DFT results

SCAN0 gives Sn2HgCdCu4Te8 (Amm2) (at 8 GPa) a theoretical energy band gap of 1.29 eV.

PBEsol+D3 gives InGa2Te3 (indium gallium telluride) (C2/m) (remark: doubtful: it includes the strain energy of another functional's geometry) a formation energy from the elements of -0.29 eV atom⁻¹.

TM predicts that Ti3MnFe2 intermetallic (P4/mmm) has a V/N of 12.7 Å3/atom.

SOGGA11 predicts that Cu2WS5 (copper tungsten sulfide) (C2/m) has an average DOS within approximately ±0.4 eV of the Fermi level of 0.465 states/eV per atom.

GGA-PBEsol gives TiFeGe (titanium iron germanide) (P6_3/mmc) a formation energy from the elements of -0.51 eV atom⁻¹.

r2SCAN+rVV10 predicts that C10H8N2 (P21/c) has a V/N of 10.1 Å3/atom. As measured, it has a volume of 10.67 Å³/atom (100 K, diffraction).

GGA-PBEsol gives Bi2Ge2O7 (Fd-3m) a V/N of 12.0 Å3/atom.

HSE predicts that CuBGeS4 (I-4) has an electron band mass of 0.39 m_e.

HSE predicts that CsRbAgP (P21/m) has a theoretical smallest valence-to-conduction band gap at the same k-point of 1.731 eV and a direction-averaged hole mass mh (harmonic mean) of 1.580 m_e.

PET-OMat-S (machine-learned potential) predicts that Cd3HgZn4Te8 (cadmium mercury zinc telluride) (R3m) has a formation energy from the elements of -0.41 eV atom⁻¹.

r²SCAN predicts that UAs (Pm-3m) (remark: doubtful) has a bulk modulus B of 104 GPa. Experimentally, UAs (Pm-3m) has a bulk modulus of 121.6 GPa (8-coordinate, high-pressure phase).

GGA-PBEsol gives CdTlSbBr6 (P312) (remark: without LO-TO splitting) a highest optical phonon frequency at Γ of 167 cm^-1.

TPSS gives zinc-blende BeS (F-43m) (-1% biaxial strain in the (001) plane) a direction-averaged hole mass mh (harmonic mean) of 0.493 m_e.

GAM gives MnNi4Ge6 (I-42m) (remark: doubtful: it relaxed to a cell whose proportions differ from the given one's by over 8%) a V/N of 15.4 Å3/atom.

SevenNet-0 (machine-learned potential) gives Cu2TiN2 (copper titanium nitride) (P-3m1) a formation energy from the elements of -0.37 eV atom⁻¹.

MS-B86bl gives As2Se3 (C2/m) an electron band mass of 0.15 m_e. Experiment gives As2Se3 (phase not stated) an electron mass of 0.36 m_e.

r2SCAN+rVV10 gives GeBi2Sb2S7 (P-3m1) a V/N of 24.3 Å3/atom.

PET-OMat-S (machine-learned potential) predicts that A15 Nb3Sb has a V/N of 18.8 Å3/atom. Experiment gives Nb3Sb (Pm-3n) a volume of 18.19 Å³/atom (diffraction).

EAM (force field) gives NiAl (R-3m) an elastic tensor component C44 of 57.98 GPa, a Poisson's ratio (Voigt–Reuss–Hill average) of 0.322, a longitudinal wave speed cL in a polycrystal of 6.313 km s⁻¹, a S-wave velocity of the polycrystalline material of 3.238 km s⁻¹ and a θD from elastic constants of 468.6 K. Measurements on NiAl (Pm-3m) find a Poisson's ratio of 0.313 (polycrystal, 295 K).

MACE-MPA-0+D3(BJ) (machine-learned potential) gives CH3F2NOS (P-1) (-2% biaxial strain in the (100) plane) (remark: doubtful: it relaxed to a cell whose proportions differ from the given one's by over 8%) a V/N of 12.0 Å3/atom.

PET-OMAD-S+D3(BJ) (machine-learned potential) predicts that Zn4SbP3Br4 (Cm) (remark: without LO-TO splitting) has a highest optical phonon frequency at Γ of 454 cm^-1.

MS-PBEl gives HfO2 (Pbcn) (-1.5% uniaxial strain along [001]) an electron band mass of 1.00 m_e.

r²SCAN gives CsYS2 (cesium yttrium sulfide) (R-3m) a theoretical energy band gap of 2.54 eV.

AM05 gives Fe2ZrGa2 intermetallic (I4/mmm) a theoretical energy band gap of 0.00 eV.